| formula | space group | case | method | bulk modulus [GPa] | experiment |
|---|---|---|---|---|---|
| hexagonal Fe2P | - | - | r²SCAN+D3 | 237 | bulk modulus 165 GPa (powder) |
| filled skutterudite PrFe4P12 | - | - | r²SCANh | 168 | - |
| Be3Al2Si6O18 | P6/mcc | - | MS2 | 185 | bulk modulus 180 GPa (beryl, hexagonal, single crystal, single-crystal elasticity measurement) |
| GdFe3(BO3)4 | R32, no. 155 | - | RPBE, Reuss's bound, as under hydrostatic pressure | 136 | - |
| L12 Ni3Si | - | - | r²SCANh | 247 | - |
| orthorhombic OsB2 | - | - | optB86b-vdW | 315 | bulk modulus 343 GPa (equation of state) |
| smithsonite (ZnCO3) | R-3c, no. 167 | - | r²SCAN | 136 | bulk modulus 124 GPa |
| rock-salt EuTe | Fm-3m, no. 225 | - | r²SCANh | 36 | bulk modulus 35.7 GPa (77.6 K) |
| rock-salt LaTe | Fm-3m, no. 225 | - | rev-vdW-DF2 | 59 | bulk modulus 60.6 GPa |
| scheelite-type BaWO4 | I41/a, no. 88 | - | RPBE, under hydrostatic pressure | 46 | bulk modulus 57 GPa |
| cubic BaZrO3 | Pm-3m | - | HSEsol | 175 | - |
| NbN | Fm-3m | - | PBE | 310 | bulk modulus 319 GPa (on a polycrystal) |
| Rb2CuCl4 | Cmce | - | vdW-DF3-opt2, Reuss's bound, as under hydrostatic pressure | 17 | - |
| TmZn | Pm-3m, no. 221 | - | r²SCAN, Reuss's bound at 300 K | 70 | bulk modulus 70.7 GPa (300 K) |
| C15 NbCr2 | - | - | r²SCAN+rVV10 | 248 | bulk modulus 229.4 GPa (experiment quoted from Chu et al. 1995) |
| TiOCl | Pmmn, no. 59 | - | HSEsol | 22 | bulk modulus 31 GPa (orthorhombic layered oxyhalide, ambient-pressure phase, 300 K, synchrotron x-ray powder diffraction) |
| zinc-blende GaAs | - | - | vdW-DF-cx | 67 | bulk modulus 76.9 GPa (extrapolated to 0 K) |
| LaB6 | Pm-3m, no. 221 | - | optB88-vdW | 175 | bulk modulus 164 GPa (CaB6 type) |
| CaAl2Si2O7(OH)2·H2O | Cmcm, no. 63 | geometry optimized with r2SCAN | RPA | 128 | - |
| InVO4 | Cmcm | - | r²SCANh, Reuss's bound, as under hydrostatic pressure | 84 | bulk modulus 69 GPa (CrVO4-type) |
| Nb2CAs MAX phase | - | - | r²SCANh | 224 | bulk modulus 224 GPa (295 K, synchrotron X-ray diffraction in a diamond anvil cell to 41 GPa) |
| hcp Sc | P63/mmc | - | optB86b-vdW | 57 | bulk modulus 56.6 GPa (α, close-packed hexagonal, 300 K) |
| Re2P | Pnma, no. 62 | - | revTPSS | 331 | bulk modulus 304 GPa (powder) |
| marcasite-type FeSe2 | - | - | revPBE+D3 | 135 | bulk modulus 114.1 GPa (marcasite-type orthorhombic, single crystal, 300 K, single-crystal X-ray microdiffraction in diamond anvil cell) |